Calculations on Ag2AuBr6 (P21/c) with r2SCAN yield a density of 5.47 g cm⁻³, a formation energy ΔEcp relative to the most competing phases of 17 meV atom⁻¹, an E_coh per atom of 2.21 eV/atom and a total DOS at the Fermi energy of 0.33 per eV per atom.
With r2SCAN, we obtain for YHfB4 (Pmmm) a shear modulus of 198 GPa and a modulus of elasticity in tension of 450 GPa.
Calculations on tetragonal PbTeO3 with r2SCAN+rVV10 yield an E_f of -1.27 eV/atom.
With r2SCAN+rVV10, we obtain for Hg2SnGeAs4 (I-4) a shear modulus of 28 GPa and a modulus of elasticity in tension of 72 GPa.
With r2SCAN, we obtain for trigonal GaPr8Cs24Sb15O48 (P3m1, No. 156) a density of 5.17 g cm⁻³ and a formation energy ΔEcp relative to the most competing phases of 10 meV atom⁻¹.
Calculations on cubic TiMn15Ni16 intermetallic (Fm-3m, No. 225) with r2SCAN yield a total magnetic moment per atom of 2.29 μB per atom.
Calculations on tetragonal Ba4Ag intermetallic (P4/nbm, No. 125) with r2SCAN yield an E_f of -0.05 eV/atom.
Calculations on the tetragonal ordered ZnSe0.8S0.2 (120) surface (I-4, No. 82) (against: water) with band alignment in G0W0 (on r2SCAN's bands) yield an IP (G0W0) of 6.94 eV, a G0W0 electron affinity of 4.04 eV, an E_CBM − E(H⁺/H₂) at pH 7 (G0W0, vacuum energy scale) of -0.01 eV, a G0W0 driving force for oxygen evolution at pH 7 of 1.69 eV and a G₀W₀ minimum band-edge margin for overall water splitting at neutral pH on the lowest-energy surface of -0.01 eV.
Calculations on the tetragonal AuCu2AsTe4 (110) surface (I-42m, No. 121) with r2SCAN+rVV10 yield a surface formation energy of 0.39 J m⁻².
With r2SCAN, we obtain for the (114) face of tetragonal TiNb7 intermetallic (I4/mmm, No. 139) an electron work function of 4.57 eV.
Calculations on the neutral N vacancy (VN) in hexagonal tantalum tungsten nitride TaW4N6 (P63/mcm, No. 193) (N-rich) with r2SCAN yield a ΔEf of 3.05 eV.
Calculations on rhombohedral gold gallium sulfide Au31GaS16 (R-3m, No. 166) (no spin) with B3LYP yield a computed band gap Eg of 2.66 eV.
Calculations on the (211) surface of HfPtZn2 (Fm-3m) with r2SCAN yield a surface formation energy of 1.40 J m⁻².
Calculations on orthorhombic Ba3Ag11 intermetallic (Immm, No. 71) with r2SCAN yield an E_f of -0.18 eV/atom.
With r2SCAN, we obtain for trigonal TiGe2O6 (P-31m, No. 162) an E_f of -2.25 eV/atom.
Calculations on the tetragonal niobium germanide Nb3Ge2 (211) surface (P4/mbm, No. 127) with PBEsol yield an electron work function of 4.28 eV.
With r2SCAN+rVV10, we obtain for orthorhombic Sc4C2S (Cmcm, No. 63) a total magnetic moment per atom of 0.00 μB per atom.
With HSE06, we obtain for cubic promethium indium telluride Pm2InTe (Fm-3m, No. 225) (remark: 4f levels left out) a computed band gap Eg of 0.00 eV.
Calculations on tetragonal titanium indium carbide Ti4In2C (I41/amd, No. 141) with r2SCAN yield an E_f of -0.52 eV/atom.
Calculations on triclinic Zn2FeTi2SbP6O24 (P1, No. 1) with r2SCAN+U yield a computed band gap Eg of 0.73 eV.
Calculations on tetragonal Al4CdSb4S (I-4, No. 82) with r2SCAN+rVV10 yield an E_f of -0.30 eV/atom.
Calculations on tetragonal calcium beryllium oxide CaBeO2 (I-42d, No. 122) with r2SCAN yield an E_f of -2.91 eV/atom.
With r2SCAN+rVV10, we obtain for the monoclinic niobium vanadium carbide NbV5C3 (110) surface (C2/m, No. 12) a surface formation energy of 3.27 J m⁻².
Experimentally, K2Zn3Se4 (P2/c) has a band gap of 3.0 eV (powder, diffuse reflectance). Calculations on orthorhombic potassium zinc selenide K2Zn3Se4 (Ibam, No. 72) with HSE06 yield a computed direct gap Eg^dir of 3.12 eV.